compound  space group  functional  remark  result  experiment
Tb contact on ZnS(110)  -  r²SCAN with HSE06 band edges  this method failed a lab check: a barrier's change between two contacts on one III–V crystal; this method failed a lab check: a barrier's change between two nitrides or other such compounds on Si or Ge; 4f levels left out  electron barrier 1.14 eV; hole barrier 2.21 eV  -
Pnma ZrPtGe(001) grown on Fm-3m NaCl(100), lattice match 2  -  r²SCAN+rVV10  -  shortest distance across 2.66 Å; interface dipole 1.40 eV  -
R-3m NaYS2(0001) grown on C2/c Ta2O5(110)  -  r²SCAN+rVV10  -  work of separation 1.22 J/m²; shortest distance across 2.21 Å; interface dipole -2.11 eV  -
P63/mmc Ru(10-11) grown on P213 PtAl(110)  -  r²SCAN+rVV10  -  work of separation 4.01 J/m²; shortest distance across 2.39 Å; contact potential 0.270 eV  -
P42/mnm MgF2(101) grown on P63mc BeO(10-10), lattice match 2  -  r²SCAN+rVV10  -  work of separation 1.55 J/m²; shortest distance across 1.62 Å; interface dipole -0.00733 eV  -
P-6m2 WC(10-10) grown on F-43m InAs(110)  -  r²SCAN+rVV10  this method failed a lab check: work of separation  work of separation 1.64 J/m²  -
tetragonal CaBe2N2  I4/mcm  PBEsol  -  volume 10.3 Å³/atom  volume = 10.64 Å³/atom (diffraction)
Pm-3m VTc(110) on I4/mmm SnF4(001), fit 2  -  r²SCAN+rVV10 with HSE06 band edges  this method failed a lab check: a barrier's change between two metals on one substrate  electron barrier 0.462 eV; hole barrier 5.08 eV  -
Au(111) on ZnO(11−20) (wurtzite structure)  -  r²SCAN+rVV10  -  spacing 2.34 Å  -
junction between GaP0.375Sb0.625 and In0.1875Ga0.8125P0.5Sb0.5 on a (001) GaAs substrate  -  HSE06 with spin–orbit coupling  -  electron barrier from the first layer into the second 0.0299 eV; hole barrier from the first layer into the second 0.157 eV; computed first layer's gap 0.919 eV; computed second layer's gap 1.11 eV  -
Fm-3m LaBi(100) on P63mc CdBr2(0001) [4H polytype]  -  r²SCAN+rVV10  this method failed a lab check: work of separation  work of separation 0.256 J/m²  -
P21/m MoTe2(001) grown on P63mc AlN(11-20), lattice match 3  -  r²SCAN+rVV10  -  shortest distance across 2.96 Å; interface dipole -0.269 eV  -
F-43m AgI(100) grown on Cmce Ba5Sb4(100)  -  r²SCAN+rVV10  -  work of separation 1.34 J/m²; shortest distance across 2.70 Å; interface dipole 1.39 eV  -
P-3m1 Sb2Te(0001) grown on P6/mmm BaAg5(0001)  -  r²SCAN+rVV10  -  work of separation 0.996 J/m²; shortest distance across 2.74 Å; contact potential 0.412 eV  -
Fm-3m NaCl(100)/Pnma Sb2Se3(100) heterojunction  -  r²SCAN+rVV10 with HSE06 band edges  -  valence offset (film less substrate) -2.22 eV; conduction offset (film less substrate) 3.13 eV  -
P42/mnm MgF2(101) grown on R-3 ZnPdF6(11-20)  -  r²SCAN+rVV10  -  work of separation 0.664 J/m²; shortest distance across 1.95 Å; interface dipole -0.631 eV  -
P42/mnm IrO2(110) grown on P42/mnm ZnF2(100), lattice match 2  -  r²SCAN+rVV10  this method failed a lab check: work of separation  work of separation 1.43 J/m²  -
P-3m1 MgCl2(0001)/Fm-3m Na2S(111) heterojunction  -  r²SCAN+rVV10 with HSE06 band edges  -  valence offset (film less substrate) -4.37 eV; conduction offset (film less substrate) -0.950 eV  -
ZrSSe/phosphorene van der Waals heterostructure  -  r²SCAN+rVV10 with HSE06 band edges  this method failed a lab check: barrier for holes  hole barrier from the lower sheet into the upper 0.859 eV  -
tetragonal In2TeO6  P42/mnm  r2SCAN  -  magnetic moment 0.00 μB/atom  -
R-3m YOF(0001) grown on I41/amd TiO2(101)  -  r²SCAN+rVV10  -  work of separation 0.630 J/m²; shortest distance across 2.02 Å; interface dipole -0.941 eV  -
Pm-3m SrTiO3(110) on R-3m NaInS2(10-14), fit 2  -  r²SCAN+rVV10 with HSE06 band edges  -  valence offset (film less substrate) -1.56 eV; conduction offset (film less substrate) -1.03 eV  -
Pm-3m CoAl(100)/Fm-3m MgO(100)  -  r²SCAN+rVV10 with HSE06 band edges  this method failed a lab check: a barrier's change between two metals on one substrate  electron barrier 2.29 eV; hole barrier 4.40 eV  -
Im-3m Mo(110) grown on Pnma SrSnO3(001)  -  r²SCAN+rVV10  -  shortest distance across 2.01 Å; interface dipole 0.798 eV  -
Pm-3m KZnF3(110) grown on F-43m GaAs(110)  -  r²SCAN+rVV10  -  work of separation 0.778 J/m²; shortest distance across 2.05 Å; interface dipole -0.988 eV  -
Fm-3m Al(100) grown on Fm-3m ScB12(100), lattice match 2  -  r²SCAN+rVV10  -  work of separation 2.61 J/m²; shortest distance across 2.13 Å; contact potential -0.574 eV  -
P63/mmc BN(0001)/P21 Te2O5(100) heterojunction  -  r²SCAN+rVV10 with HSE06 band edges  -  valence offset (film less substrate) 2.03 eV; conduction offset (film less substrate) 4.22 eV  -
Fm-3m KCl(100) grown on F-43m TbNiSb(110), lattice match 3  -  r²SCAN+rVV10  -  work of separation 0.538 J/m²; shortest distance across 2.83 Å; interface dipole -1.44 eV  -
P63/mmc Ti(0001) grown on P42/nmc ZrO2(001)  -  r²SCAN+rVV10  -  shortest distance across 1.99 Å; interface dipole 0.746 eV  -
Rh(001) on corundum-structured In2O3(01−12)  -  r²SCAN+rVV10  -  spacing 1.77 Å  -
R-3c AlF3(10-11)/P63/mmc BN(0001) heterojunction  -  r²SCAN+rVV10 with HSE06 band edges  -  valence offset (film less substrate) -7.31 eV; conduction offset (film less substrate) -2.08 eV  -
P63mc ZnO(11-20) grown on Cm InGa3N4(010) [wurtzite (11-20)]  -  r²SCAN+rVV10  -  work of separation 3.18 J/m²; shortest distance across 1.94 Å; interface dipole 0.0629 eV  -